Al4NiTi in Amm2, no. 38 was studied in HISS, where its theoretical band gap equals 0.00 eV.

Within DFT (r2SCAN), Hf4P in Pm-3m, no. 221 is found to have a theoretical band gap of 0.00 eV.

Ga2In2ScN5 in R3m, no. 160 was studied in hybrid DFT (HSE06), where its theoretical band gap equals 1.60 eV.

In2BiGaS6 in Cm, no. 8 was studied in HISS+SOC, where its theoretical band gap equals 2.19 eV.

Within hybrid DFT (HSE06), SnZn2SiN4 in I-4, no. 82 is found to have a theoretical band gap of 2.78 eV.

Within HISS, PtNiMnSc in F-43m, no. 216 is found to have a theoretical band gap of 0.00 eV.

Li2TeIBr5 in Cm, no. 8 ([100] axis strained by +2%, remaining dimensions unchanged) was studied in ωB97X, where its theoretical band gap equals 6.68 eV.

Ga2Se2Te in I41md (+1% uniaxial strain along [001]) was studied in B3PW91, where its theoretical band gap equals 2.90 eV.

AgF in P63/mmc, no. 194 (+1.2% biaxial strain parallel to (0001)) was studied in hybrid DFT (HSE06) (remark: doubtful: it relaxed to a cell whose proportions differ from the given one's by over 8%), where its theoretical band gap equals 1.61 eV. Experiment gives unstrained AgF (Fm-3m) a band gap of 2.8 eV (4.8 K).

Within vdW-DF2, Sn3H12GaN in R3m, no. 160 is found to have a theoretical band gap of 3.25 eV.

In2Co in P4/mmm, no. 123 was studied in N12-SX, where its theoretical band gap equals 0.00 eV.

β-Li3Sb (+3% biaxial strain parallel to (001)) was studied in r2SCAN+D3(BJ), where its theoretical band gap equals 0.90 eV. Measurements on unstrained Li3Sb (β, Fm-3m) find a band gap of 1.25 eV.

Within r2SCAN-L, Cd3HgTe4 in Pmm2, no. 25 is found to have a theoretical band gap of 0.60 eV. In the lab, Cd0.75Hg0.25Te (alloy, F-43m) shows an optical gap of 1.03 eV (film, electrodeposited, annealed at 300 C, optical absorption).

BaPbF6 in R-3 (+6.75% shear strain between [1-100] and [0001]) was studied in hybrid DFT (HSE06), where its theoretical band gap equals 5.36 eV.

Within mTASK, Rb2Ca2SbBi in P4mm, no. 99 (ε_[100] = -3%, uniaxial) is found to have a theoretical band gap of 3.12 eV.

Within HSE12s, Sn2Zn2CaSr in P3m1, no. 156 (remark: doubtful: it relaxed to a cell whose proportions differ from the given one's by over 8%) is found to have a theoretical band gap of 0.00 eV.

Within DFT (LDA), RhIrHfMg in F-43m, no. 216 is found to have a theoretical band gap of 0.00 eV.

AuCuRb2O4 in Amm2, no. 38 was studied in hybrid DFT (HSE06), where its theoretical band gap equals 2.43 eV.

Within hybrid DFT (HSE06), CdMgO2 in I-42d, no. 122 is found to have a theoretical band gap of 2.67 eV.

Within DFT (LDA), MgZn2Se2Te in Cmc21 is found to have a theoretical band gap of 0.88 eV.

Mo3PtS7Te in P3m1 was studied in HSE06+D3(BJ), where its theoretical band gap equals 0.00 eV.

Au6PdCd in I4/mmm, no. 139 (P = 4 GPa) was studied in r2SCAN+SOC, where its theoretical band gap equals 0.00 eV.

Within GLLB-SC, MgZnSeTe in R3m (+1.6% biaxial strain in the (0001) plane) is found to have a theoretical band gap of 2.73 eV.

WNb3C2N2 in Pmm2, no. 25 was studied in r2SCAN+SOC, where its theoretical band gap equals 0.00 eV.

Ag3SO4F in P-43m, no. 215 (P = 4 GPa) was studied in hybrid DFT (HSE06), where its theoretical band gap equals 2.59 eV.

Within BEEF-vdW, cubic antiperovskite Ca3GeO in Pm-3m, no. 221 (ε_[001] = +1.5%, uniaxial) is found to have a theoretical band gap of 0.00 eV. Experimentally, unstrained Ca3GeO (Imma) has a band gap of 0.8 eV (powder, diffuse reflectance).

Within DFT (LDA), PtLi2H6 in Fm-3m, no. 225 is found to have a theoretical band gap of 2.27 eV.

Within GW (G₀W₀@HSE06), TiSrSi2O7 in Cmcm, no. 63 (ε_[001] = -0.75%, uniaxial) is found to have a theoretical band gap of 7.34 eV.

HgCa2F6 in Immm, no. 71 was studied in DD-RSH-CAM, where its theoretical band gap equals 8.65 eV.

CdS in P42/mnm, no. 136 was studied in DFT (LDA), where its theoretical band gap equals 0.96 eV. In experiments on CdS (P63mc), the band gap is 2.42 eV (bulk).

SnGe2C in R3m (at 6 GPa) was studied in HSEsol, where its theoretical band gap equals 0.00 eV.

Within hybrid DFT (HSE06), Zn2BaO3 in Immm, no. 71 (at the lattice parameters of SrZn2O3) is found to have a theoretical band gap of 3.34 eV.